Simulation summary

r²SCAN run on ScIr3C in Pm-3m, no. 221 finished: heat of formation = -0.3 eV per atom
r²SCAN+rVV10 run on CsNbS3 in P63mc finished: heat of formation = -1.3 eV per atom
r²SCAN run on Yb2AsI in R-3m finished: heat of formation = -1.6 eV per atom
r²SCAN+rVV10 run on TlAgSe in Pnma finished: heat of formation = -0.3 eV per atom [measured: formation enthalpy -74.3 kJ/mol (298 K, EMF)]
vdW-DF-cx run on tetragonal BiOI in P4/nmm, no. 129 finished: heat of formation = -1.0 eV per atom
r²SCAN run on Y3Co2Si7 in Amm2, no. 38 finished: heat of formation = -0.6 eV per atom
r²SCAN run on Fe5Al in C2/m, no. 12 finished: heat of formation = -0.1 eV per atom
GGA-PBE run on Sc4GaTe2 in I4/mcm, no. 140 finished: heat of formation = -0.8 eV per atom